[r2SCAN] TiB [No. 62]: volume per atom = 10.6 Å^3/atom [experimental value: volume 10.67 Å³/atom (diffraction)]
[r²SCAN+D3(BJ)] HfSSe, 2D form, two monolayers stacked with a 180° twist, selenium above sulfur: interlayer binding energy of the bilayer = 0.212 J/m2
[PBEsol+SOC] ZnCdS2 [P4/mmm], 1 + 1 superlattice: mean density of states in a window of roughly ±0.4 eV centred on E_F = 0.234 states/eV per atom
[MACE-MPA-0 (machine-learned potential)] ordered CsSn0.5Ge0.5ClBr2 [No. 8], 1/1 SL: formation enthalpy = -1.40 eV atom⁻¹
[PBEsol] Al4IrNiLu2 [No. 12], 2/2 SL: volume per atom = 17.3 Å^3/atom
[BLYP+D3] antiperovskite Ba3SnO [Pm-3m] (remark: doubtful: it includes the strain energy of another functional's geometry): formation enthalpy = -1.70 eV atom⁻¹
[r2SCAN] NaSrSb [F-43m]: average electron effective mass = 0.67 m0
[HSE06+D3(BJ)] HfZrTi2Te8 [P2/m], 2 + 2 superlattice (remark: doubtful: it includes the strain energy of another functional's geometry): formation enthalpy = -0.88 eV atom⁻¹
[TASK] GdCsSeS [No. 10], 1/1 SL: magnetization M = 1.75 μB/atom
[r2SCAN] Zn6CuGaTi4 [No. 10], 1/1 SL: average nearest-neighbor distance around Ga (CN = 6) = 2.535 Å, average nearest-neighbor distance around Cu (CN = 6) = 2.467 Å
[PBEsol] PtFe6Mn [No. 25]: magnetization M = 2.11 μB/atom
[PBEsol] InAu3Cu3Ag [No. 187], 1/1 SL: formation enthalpy = -0.01 eV atom⁻¹
[BEEF-vdW] Y3TiO [Pm-3m] (remark: doubtful: the run may have ended in a false, metastable or unconverged electronic or spin state): mean density of states in a window of roughly ±0.4 eV centred on E_F = 1.263 states/eV per atom, maximum local spin moment = 0.001 μB
[PBEsol] AgAu4Ta [No. 123]: formation enthalpy = -0.09 eV atom⁻¹
[HSE12s] NbTaCSe2, 2D form (remark: doubtful): mean density of states in a window of roughly ±0.2 eV centred on E_F = 0.186 states/eV per atom
[PBEsol] SrCsSb [No. 129] (remark: doubtful): orientationally averaged effective hole mass (harmonic average) = 0.946 m0
[HSE06] ordered Ba0.5Sr0.5MgO4 [No. 5], 2/2 SL: formation enthalpy = -1.68 eV atom⁻¹
[r²SCAN-L] FeMnNi2 [No. 47], 3/3 SL: magnetization M = 1.74 μB/atom
[PBEsol] PdNb [No. 129]: formation enthalpy = -0.29 eV atom⁻¹
[r2SCAN] Nb2Se3 [No. 11]: volume per atom = 20.6 Å^3/atom [experimental value: volume 20.02 Å³/atom (diffraction)]
[PBEsol+D3(BJ)] CaAsH [No. 160]: bulk elastic modulus = 49 GPa
[MN15-L] Zr2Si [No. 140]: mean density of states in a window of roughly ±0.4 eV centred on E_F = 0.561 states/eV per atom
[PBEsol] SnCuNiCo [No. 6], 2/2 SL: volume per atom = 12.7 Å^3/atom
[r2SCAN] K6OSe2 [No. 164]: average electron effective mass = 0.34 m0
[PET-OMat-S (machine-learned potential)] CuMoNbTi [No. 47], 1/1 SL: volume per atom = 15.7 Å^3/atom
[r2SCAN] LiRuSc2 [No. 225]: volume per atom = 17.3 Å^3/atom
[PBEsol] HfGe [Pnma]: formation enthalpy = -0.73 eV atom⁻¹
[HSE06] BiAl2Rb2AsH2 [No. 7], 2/2 SL: volume per atom = 26.1 Å^3/atom
[r²SCAN+SOC] BiScBa2N6 [No. 123], 2/2 SL: volume per atom = 16.2 Å^3/atom
[PBEsol] CeSeCl [No. 129]: volume per atom = 23.2 Å^3/atom
[vdW-DF-C09] RuFeK2O6 [No. 225], 1/1 SL (remark: doubtful: it includes the strain energy of another functional's geometry): formation enthalpy = -1.44 eV atom⁻¹
[SevenNet-l3i5 (machine-learned potential)] Co4Ir [No. 87]: bulk elastic modulus = 220 GPa